## MgSnF6 (space group R-3)
DFT (r2SCAN) results
theoretical bandgap energy: 6.29 eV

## monoclinic SrBiO3
hybrid DFT (HSE06) results
theoretical bandgap energy: 1.20 eV

## tetragonal double perovskite Sr2CdWO6 (space group I4/m)
hybrid DFT (HSE06) results
theoretical bandgap energy: 4.72 eV

## tetragonal Sr2MgWO6 (space group I4/m, #87)
G0W0 with spin-orbit coupling results
theoretical bandgap energy: 5.05 eV
observed: band gap 3.6 eV (powder, diffuse reflectance)